{"compound": "ZrNiAu", "space_group": "Pnma", "system": "neutral Zr vacancy", "method": "r²SCAN", "change of the net moment by a vacancy [μB]": 0.00}
{"compound": "LuPd₂Cu", "space_group": "Pnma", "method": "r²SCAN", "net moment [μB per atom]": 0.00}
{"compound": "lithium strontium orthosilicate(101̄0) slab", "space_group": "P3₁21", "method": "band alignment in G0W0 (on r²SCAN's bands)", "ionisation energy by G0W0 at the most stable face [eV]": 6.63, "electron affinity by G0W0 at the most stable face [eV]": -1.24}
{"compound": "Cu₃AsTe₄", "space_group": "Pmn2₁", "method": "r²SCAN", "density [g/cm³]": 6.09, "energy above competing phases [meV/atom]": 18, "cohesive energy [eV/atom]": 3.01, "states at Fermi level [per eV per atom]": 0.41}
{"compound": "AgRhTe4", "space_group": "P2/m", "method": "r²SCAN+rVV10", "energy of formation [eV per atom]": -0.24}
{"compound": "YRhSn(303̄2) slab", "space_group": "P6̄2m", "method": "r²SCAN", "surface energy [J/m²]": 1.24}
{"compound": "ZrTi2", "space_group": "P6/mmm", "system": "(10-11) surface", "method": "r²SCAN", "adsorption energy of F by r2SCAN [eV]": -2.942}
{"compound": "tetragonal calcium titanate perovskite", "experimental value": "CaTiO3 (Pnma): electronic permittivity 5.7 (single crystal, infrared reflectivity fit)", "method": "r²SCAN", "electronic permittivity by r2SCAN": 5.65}